First-principles data

Within r²SCAN, tetragonal GdGe2Zn2 in I4/mmm (on the lattice of GdCu2Ge2) is found to have a net moment of 1.42 μB per atom. Within r²SCAN, rhombohedral LiO6OsP2 in R3m is found to have a net moment of 0.30 μB per atom. orthorhombic Fe2MnNi2Pd in Pmmm was studied in GGA-PBEsol (remark: not the ground state), where its net moment equals 1.52 μB per atom. Within HSE, orthorhombic BMnOSb in Pmc21 (on the lattice of MnBAsO) is found to have a net moment of 0.00 μB per atom. triclinic Ba2LaO6Ru in P-1 was studied in vdW-DF-cx, where its net moment equals 0.30 μB per atom. rhombohedral CoPd in R-3m (at 6 GPa) was studied in r²SCAN, where its net moment equals 1.10 μB per atom. As measured, CoPd (alloy, Fm-3m) at ambient pressure has a saturation moment per atom of 1.165 μB (magnetic induction). Ir3Co2 in Cmmm was studied in BEEF-vdW, where its net moment equals 0.80 μB per atom. EuCo4P3 in P4/mmm (+2% biaxial strain in the (001) plane, other dimensions held) was studied in HSE, where its net moment equals 0.85 μB per atom. Within GGA-PBEsol, monoclinic Ag4CoCu3 in Pm is found to have a net moment of 0.00 μB per atom. URh2Pb2 in I4/mmm was studied in HISS, where its net moment equals 0.00 μB per atom. Within LDA, MnFePtCo in Imm2 (-3.6% uniaxial strain along [100]) is found to have a net moment of 0.00 μB per atom. orthorhombic Co2FeMnNi in Fmm2 (+2.4% biaxial strain in the (001) plane) was studied in vdW-DF2, where its net moment equals 1.39 μB per atom. Within GGA-PBEsol, tetragonal LaMn2Sn2 in I4/mmm is found to have a net moment of 0.00 μB per atom. Cs2MnF6 in P-3m1 (-2% biaxial strain in the (0001) plane) was studied in r²SCAN, where its net moment equals 0.33 μB per atom. Within LDA, tetragonal FePt2Rh in I-4m2 is found to have a net moment of 0.81 μB per atom. tetragonal AuNi6Pt in P4/mmm was studied in GGA-PBEsol, where its net moment equals 0.49 μB per atom.